At the DFT (PBEsol) level, RbMn2Cr3S8 [Cm] shows a total magnetic moment per atom of 0.98 μB per atom.
At the DFT (PBEsol) level, a (001) film of Au5Zn2Ga2 (about 10 Å thick (on the ordered crystal's own axes), with Cu for the outermost Au) shows a N(E) within ~0.2 eV of EF of 0.272 states/eV per atom.
At the DFT (r2SCAN) level, a neutral Nb-on-Al antisite (next to 4 Al, 2 Nb and 6 Ti) in Ti2NbCo2Al3 [Pmm2] (32-atom cell, from the pure elements) shows an energy of formation of 0.66 eV.
At the DFT (r2SCAN) level, AcMnOTe2 [C2/m] (remark: not the ground state) shows a N(E) within ~0.4 eV of EF of 0.255 states/eV per atom, a spin polarisation near the Fermi level of 70.51 % and a max. atomic spin moment ms of 4.090 μB.
According to MVS, SrCu2O3 [P2/m] has a N(E) within ~0.4 eV of EF of 0.297 states/eV per atom.
At the HSE06+D3(BJ) level, BiTe2Br4 [P-1] shows a computed largest gap near EF of 1.460 eV and a computed energy separation between the highest filled and lowest empty states of 1.460 eV.
At the PET-OMAD-S (machine-learned potential) level, the (100) surface of Ru3Ga2Al [Cmmm] (4.2 Å film) shows a surface energy γ of 2.03 J/m^2.
At the WC level, Ag7Sn3 [C2/m] shows a computed band gap of 0.00 eV.
According to hybrid DFT (HSE06), a (001)-oriented surface of ZrMoGe [Pnma] (4.1 Å film) has a N(E) within ~0.2 eV of EF of 0.785 states/eV per atom.
At the hybrid DFT (HSE06) level, a (100)-oriented surface of MgHg2S3 [Cmc21] (18.4 Å film) shows a computed band gap of 2.08 eV.
At the hybrid DFT (HSE06) level, Cu4CoSn2S7 [C2] (remark: not the ground state) shows an effective mass of electrons of 0.17 m0.
According to hybrid DFT (HSE06), B2PAs [Cm] (under +1.2% of biaxial strain in the (10-10) plane ({211} on the underlying cubic axes)) has a computed largest gap near EF of 1.597 eV and a computed energy separation between the highest filled and lowest empty states of 1.597 eV.
At the hybrid DFT (HSE06) level, MgTl2SnTe4 [I-42m] shows a computed largest gap near EF of 1.076 eV and a computed energy separation between the highest filled and lowest empty states of 1.076 eV.
As measured, Y2Ge2O7 (P43212) has a volume of 13.01 Å³/atom (295 K, diffraction). At the SevenNet-0+D3(BJ) (machine-learned potential) level, Y2Ge2O7 [P43212] shows a V/N of 13.3 A^3/atom.
According to hybrid DFT (HSE06), a (0001) film of Mg3La (about 8 Å thick) (remark: doubtful) has a N(E) within ~0.2 eV of EF of 0.606 states/eV per atom.
According to HISS+SOC, a sheet of Sb2Te5 [C2/m] (1 layer) has a computed direct gap Eg,dir of 1.427 eV.
At the rev-vdW-DF2 level, FeSi2 [P4/mmm] shows a N(E) within ~0.4 eV of EF of 0.410 states/eV per atom.
According to PET-OMAD-S (machine-learned potential), CsRbNbI6 [F-43m] (remark: doubtful: the cell and its end members may not have kept one structure) has an enthalpy of mixing ΔH_mix from the Fm-3m end members Cs2NbI6 and Rb2NbI6 of 0.305 meV per atom.
At the DFT (r2SCAN) level, SnS2 [I-42d] shows a length of lattice vector a of 5.898 Å and a c of 9.932 Å.
According to SG4, a (010)-oriented surface of Ge3O4 [Pbam] (20.9 Å film) (remark: doubtful: it includes the strain energy of another functional's geometry) has a surface energy γ of 0.31 J/m^2.
At the MS1 level, MgHgGePbP4 [I-4] shows a V/N of 24.5 A^3/atom.
At the DFT (r2SCAN) level, NiAgAl2 [P4/mmm] shows a N(E) within ~0.4 eV of EF of 0.258 states/eV per atom.
According to hybrid DFT (HSE06), the (110) surface of Cs2TaF2Br4 [C2/m] (12.2 Å film) has a N(E) within ~0.2 eV of EF of 0.524 states/eV per atom.
According to hybrid DFT (HSE06), a neutral Cs vacancy defect (VCs) (site 1 of 2) in CsC [P31m] (36-atom cell) has a computed largest gap near EF of 3.760 eV, a net spin magnetic moment per cell of 1 μB and a max. atomic spin moment ms of 0.049 μB.
According to DFT (r2SCAN), a neutral Sr vacancy defect (VSr) in SrZnBiSb [C2/m] (32-atom cell) has a mean outward NN displacement Δr around the defect of -0.040 Å and a largest displacement of a host atom of 0.215 Å.
According to EAM (force field), a (110)-oriented surface of FeCoPt4Ni4 [P4mm] (5.6 Å film) has a surface energy γ of 2.38 J/m^2.
At the DFT (r2SCAN) level, a neutral Bi vacancy in MgCo2BiO6 [R3] (40-atom cell) shows a N(E) within ~0.4 eV of EF of 0.260 states/eV per atom, a spin polarisation near the Fermi level of -38.69 %, a net spin magnetic moment per cell of 1.49 μB and a max. atomic spin moment ms of 0.212 μB.
At the hybrid DFT (HSE06) level, Ra substituting for K (RaK) (site 2 of 2) in K2NaSbCl6 [R3] (1 in 8) shows a computed largest gap near EF of 3.502 eV, a computed energy separation between the highest filled and lowest empty states of 0.022 eV, a net spin magnetic moment per cell of 1 μB and a max. atomic spin moment ms of 0.188 μB.
At the DFT (r2SCAN) level, TaV3CrRh [Pm] shows a N(E) within ~0.4 eV of EF of 0.689 states/eV per atom and an enthalpy of mixing ΔH_mix from the Cmmm end members V4CrRh and Ta4CrRh of 30.82 meV per atom.
According to hybrid DFT (HSE06), a (100)-oriented surface of In5Cl3I2 [C2/m] (6.3 Å film) has an EA of 2.65 eV.
According to DFT (r2SCAN), Sr2Cu3S5 [Immm] has a ρ of 4.302 g/cc, a mean nearest-neighbour (NN) spacing of 2.445 Å, a length of lattice vector a of 3.991 Å, a unit-cell parameter b of 4.755 Å, a c of 21.41 Å and a mean separation ⟨d⟩ between sulfur and its 2 closest neighbors of 2.322 Å.
According to HISS, a (10-10)-oriented surface of Ni5Al [P-62m] (7.4 Å film) has a N(E) within ~0.2 eV of EF of 0.208 states/eV per atom, a spin polarisation near the Fermi level of 19.14 % and a max. atomic spin moment ms of 0.946 μB.